First-principles data

crystal, space group, case, theory, remark, result, experiment
AuAg, "Pm-3m, cubic", -, EAM (force field), -, total energy with respect to the R-3m structure 74.27 meV atom⁻¹, -
B2 HfRu, -, -, LDA (VWN), -, mean density of states in a window of roughly ±0.2 eV centred on EF 0.240 states/eV per atom; average vF 7.151 10⁵ m/s; Drude plasma energy ħω_p averaged over directions 4.486 eV; directionally averaged resistivity–mean free path product 20.61 10⁻¹⁶ Ω m², -
TiVMoN3, "P3m1, trigonal", -, LDA, doubtful: it includes the strain energy of another functional's geometry, enthalpy of formation -1.40 eV/atom, -
CuAl3, "R-3m, rhombohedral", -, PBEsol, -, volume 15.0 Å³ per atom, -
GaN5O14, "I-4, tetragonal", -, MACE-MPA-0+D3(BJ) (machine-learned potential), -, volume 14.0 Å³ per atom, "GaN5O14 (C2): volume = 12.78 Å³/atom (173 K, diffraction)"
cubic CoZrF6, -, -, r2SCAN+rVV10, "doubtful: the run may have ended in a false, metastable or unconverged electronic or spin state", mean density of states in a window of roughly ±0.2 eV centred on EF 0.955 states/eV per atom, -
HfZrRe2Si2, "Amm2, orthorhombic", -2.25% uniaxial strain along [100], PET-OMAD-S (machine-learned potential), -, strain energy 6.348 meV atom⁻¹; uniaxial stress (tension positive) -5.827 GPa, -
PdAu2Sn2Sb, P-4m2, -, PET-MAD-S 1.6 (machine-learned potential), without LO-TO splitting, highest phonon wavenumber at q = 0 (without LO–TO splitting) 147 cm⁻¹, -